Calculated properties

GaAlP2 (R-3m), (11-20) surface, 3.8 Å film
functional: LDA
VBM depth below vacuum: 5.24 eV

Zr3TiS8, neutral Zr vacancy in a sheet, 36-atom cell, from the pure elements
functional: LDA
remark: doubtful: it includes the strain energy of another functional's geometry
formation energy: 6.46 eV

Pd4NiCoFe4Mn2 (Pmm2, orthorhombic)
functional: PBEsol
crystal density: 9.505 g/cm³
average nearest-neighbor distance ⟨d_NN⟩: 2.562 Å
a: 2.684 Å
lattice parameter b: 3.537 Å
unit-cell parameter c: 16.13 Å
average nearest-neighbor distance around Ni (CN = 12): 2.584 Å

Ni3CoYb2Si4 (C222, orthorhombic)
functional: HSE06
electronic DOS in a window of about ±0.4 eV centered on the Fermi energy: 0.397 states/eV per atom
near-E_F spin polarization: 16.06 %
largest on-site spin moment: 1.298 μB

GaNi3Te2 (P6_3/mmc, hexagonal), isolated sheet, 1 layer thick
functional: r²SCAN+rVV10
cleaving energy: 0.45 J/m2

SnCu2Br6 (R-3, rhombohedral)
functional: PET-OMAD-S+D3(BJ) (machine-learned potential)
bulk elastic modulus: 25 GPa

RhAsTe (P2_13, cubic), (001) slab, t_film = 15.4 Å
functional: LDA
VBM depth below vacuum: 5.06 eV

GaTi6N (R-3, rhombohedral), (11-20) slab, t_film = 7.7 Å
functional: r2SCAN
computed band gap: 0.00 eV

Mg4YPt5 (P4/mmm), neutral Pt vacancy (site 1 of 3), 40-atom cell, from the pure elements
functional: rVV10
remark: doubtful: it includes the strain energy of another functional's geometry
formation energy: 1.87 eV

ordered Rb0.75K0.25Na0.5Li0.5Te (Fmm2, orthorhombic)
functional: PBEsol
alloy formation enthalpy from the P-4m2 parent compounds K2NaLiTe2 and Rb2NaLiTe2: 1.659 meV atom⁻¹

InBa3Se4Cl (I4/mcm, tetragonal), neutral In vacancy (V(In)), 36-atom simulation cell, with respect to the elemental phases
functional: BLYP
remark: doubtful: it includes the strain energy of another functional's geometry
formation energy: 3.09 eV

AgPtRu2 (R3m, rhombohedral), (11-20) slab, t_film = 5.4 Å
functional: r²SCAN+SOC
remark: doubtful: it includes the strain energy of another functional's geometry
γ_surf: 2.24 J/m2

V7Rh (I4/mmm)
functional: HSE06
computed band gap: 0.00 eV

Heusler AlCo2Ta, W substituting for Ta (W(Ta)), 1 of 8 replaced
functional: r2SCAN
a: 5.915 Å
average nearest-neighbor distance at the 8-coordinate dopant site: 2.534 Å
relative change in volume per atom: -0.353 %

scheelite hafnium germanate, Au substituting for Ge (Au(Ge)), 1 of 4 replaced
functional: HSE06
computed maximum bandgap in the neighbourhood of the Fermi energy: 2.114 eV
computed ε(lowest unoccupied) − ε(highest occupied): 2.114 eV
net spin magnetisation per cell: 1 μB
largest on-site spin moment: 0.415 μB

bismuth oxyselenide (C2/c, monoclinic)
functional: vdW-DF2
remark: doubtful: it includes the strain energy of another functional's geometry
formation enthalpy: -0.82 eV atom⁻¹
experimental value: Bi2O2Se (I4/mmm): formation enthalpy -438 kJ/mol, or -0.907 eV per atom (give or take 0.035, at 298 K, from decomposition pressures)